First-principles data

Ir2Co2PtAl5 [C2/m] by PET-OMat-S (machine-learned potential) -> V/N 13.2 Å³ per atom
HfMnRhGe [F-43m] by PET-OMat-S+D3(BJ) (machine-learned potential) -> V/N 14.2 Å³ per atom
Pb3CdSe4 [Amm2] by r2SCAN+rVV10 -> V/N 27.5 Å³ per atom
B2 NiTi [Pm-3m] by DFT (LDA) -> V/N 12.7 Å³ per atom [experimental value: NiTi (P21/m): volume 13.64 Å³/atom (diffraction)]
khatyrkite (Al2Cu) by DFT-r2SCAN -> V/N 14.4 Å³ per atom [experimental value: volume 14.96 Å³/atom (diffraction)]
Pd6CoAl2 [Fmmm] by DFT-PBEsol -> V/N 13.9 Å³ per atom
SrNbS3 [Pm-3m] by r2SCAN+SOC -> V/N 22.6 Å³ per atom
CoSnF6 [I4/m], antiferromagnetic order between adjacent (101) planes by DFT-PBEsol (remark: doubtful: the cells may differ in a second way, such as a distortion that only some of them made, so their differences needn't come from the stated change) -> V/N 13.6 Å³ per atom [experimental value: CoSnF6 (R-3): volume 13.65 Å³/atom (diffraction)]